Calculated properties

tetragonal PdMg (space group P4/mmm) by PET-OMAD-S (machine-learned potential) → lowest optical phonon at the zone centre (negative if imaginary) 236.6 cm⁻¹
orthorhombic BAlNSb (space group Pmm2), under an applied pressure of 6 GPa by DFT-PBEsol → longest distance from N to its first shell of neighbours 1.565 Å, change in volume -6.043 %
Si2GeSn (space group P-4m2), -3% uniaxial strain along [001] by DFT-PBEsol (remark: doubtful: the gap is so narrow that the bands may be crossed or inverted) → computed smallest direct gap 0.034 eV
monoclinic RuCo2NiSi8 (space group Cm) by GFN1-xTB (tight binding) → volume 15 Å³/atom
YTaO4 (space group P-4m2) by DFT-PBEsol → volume 11 Å³/atom; vs lab value: YTaO4 (P2/c): volume = 12.22 Å³/atom (diffraction)
hexagonal InP (space group P63/mmc) by DFT (r2SCAN) → computed band gap 0.0 eV; vs lab value: InP (phase not stated): band gap = 1.34 eV (ion-implanted)
tetragonal HgBr (space group I4/mmm), shear strain of +2.25% between the [110] and [001] directions by HSE06@PBE (remark: doubtful: the k-points may have missed a band edge, or a crossing of bands) → computed band gap 2.7 eV
Pb4SSe3 (space group P4/mmm), -3% uniaxial strain along [001] by DFT (r2SCAN) (remark: doubtful) → energy relative to the unstrained cell 12.09 meV/atom
tetragonal Pb2HfZrO6 (space group P4/mmm) by DFT (LDA) (remark: doubtful) → mean electron effective mass 0.27 m_e
trigonal TiMo2ReS8 (space group P3m1) by DFT (LDA) → net magnetic moment 0.0 μB/atom
ordered SnS1.5Se0.5, isolated sheet by HSE06@PBE → computed band gap 1.0 eV
Zr3NbC4 (space group R-3m), -1% biaxial strain in the (0001) plane by SevenNet-0 (machine-learned potential) → volume 13 Å³/atom